* HfNbTi<sub>2</sub>O<sub>8</sub> (Cmm2): DFT-PBEsol (remark: doubtful) N(E) within ~0.4 eV of E<sub>F</sub> 0.345 states/eV per atom, spin polarization near E<sub>F</sub> 37.96 %
* (110)-oriented CoFe surface (Cmme), film thickness 9.1 Å: WC surface formation energy 3.2 J/m²
* Ti3CN2 (C2/m), (100) surface, 9.0 Å film: DFT (r2SCAN) electron work function 3.6 eV
* Si<sub>2</sub>CGe (Pmn2<sub>1</sub>): DFT-PBE N(E) within ~0.2 eV of E<sub>F</sub> 0.176 states/eV per atom
* (0001)-oriented trigonal tellurium surface, film thickness 17.9 Å: PET-MAD-S 1.6 (machine-learned potential) surface formation energy 0.5 J/m²
* elemental rhodium (Rh) (Fm-3m), Pt on a lattice site, substituted fraction x = 1/27: DFT (LDA) N(E) within ~0.4 eV of E<sub>F</sub> 1.356 states/eV per atom
* (010)-oriented InGaAs<sub>2</sub> surface (Cm), film thickness 8.3 Å: DFT-PBEsol computed direct gap E<sub>g</sub>,dir 1.021 eV; vs expt.: bulk Ga0.5In0.5As (alloy, F-43m): band gap 0.81 eV
* Cu<sub>3</sub>TeS<sub>3</sub>Cl (R3m), Se on the Cl site, +0.8% biaxial strain in the (0001) plane, 1/4 doping: DFT-PBE substitution energy E<sub>sub</sub> 1.4 eV
* WMoO<sub>6</sub> (Pm): HSE06@PBE computed direct gap E<sub>g</sub>,dir 3.900 eV
* InScN<sub>2</sub> (Cm), neutral N self-interstitial, 36-atom cell, μ<sub>i</sub> = μ<sub>i</sub>(pure element): DFT (r2SCAN) formation enthalpy 2.7 eV
* (11-20)-oriented In<sub>3</sub>AlP<sub>4</sub> surface (P3m1), film thickness 6.1 Å: HSE06@PBE computed band gap E<sub>g</sub> 1.9 eV; vs expt.: In3AlP4 (alloy, P63mc): band gap 2.05 eV (nanostructure, 300 K, cathodoluminescence)
* Cd2AsP3 (C2), neutral P vacancy (next to 2 P), 24-atom cell, from the pure elements: DFT-PBEsol formation enthalpy 1.9 eV
* dimolybdenum nitride (Mo<sub>2</sub>N) (R-3m), (10-11) face, film thickness 12.3 Å: MACE-MPA-0 (machine-learned potential) surface formation energy 1.7 J/m²
* AlAg<sub>3</sub> (Pm-3m), neutral Ag vacancy, supercell size: 32 atoms, chemical potential limit: Al-rich: DFT-PBE formation enthalpy 0.7 eV
* La<sub>2</sub>PI<sub>2</sub> (P-3m1), 2D sheet, 1-layer-thick film: PBE+D3(BJ) formation energy per atom -1.7 eV/atom
* InAlPSb (P3m1): PET-OMAD-S (machine-learned potential) elastic stiffness c44 18.71 GPa
* CoNiSi4 (C2/m), (100) surface, 18.5 Å film: DFT-PBE N(E) within ~0.2 eV of E<sub>F</sub> 0.196 states/eV per atom
* WMoC (P2<sub>1</sub>2<sub>1</sub>2): PET-MAD-S 1.6 (machine-learned potential) Hill shear modulus 112.2 GPa, Young's modulus (Voigt–Reuss–Hill average) 298.6 GPa, VRH Poisson's ratio 0.331, polycrystalline longitudinal sound velocity 5.844 km s⁻¹, isotropic aggregate V<sub>S</sub> 2.940 km s⁻¹, Debye characteristic temperature from elastic data 423.6 K
* Al2NP (P3m1), (11-20) surface, 5.2 Å film: DFT-PBEsol computed direct gap E<sub>g</sub>,dir 1.567 eV
* (010)-oriented Hf<sub>4</sub>ZnSn surface (C2/m), film thickness 3.6 Å: DFT (LDA) computed band gap E<sub>g</sub> 0.0 eV
* HfZrTi6N8 (Amm2): DFT-PBE formation energy per atom -1.7 eV/atom
* TaNb3 (Fm-3m), (110) surface, 4.7 Å film: DFT-PBEsol N(E) within ~0.2 eV of E<sub>F</sub> 1.369 states/eV per atom
* WMoTe<sub>4</sub> (Cm), 2D sheet, 2L: rVV10 cleavage energy 0.5 J/m²
* Bi<sub>2</sub>ScSbSe<sub>2</sub>Te<sub>4</sub> (Pm): SevenNet-0+D3(BJ) (machine-learned potential) bulk modulus K 37 GPa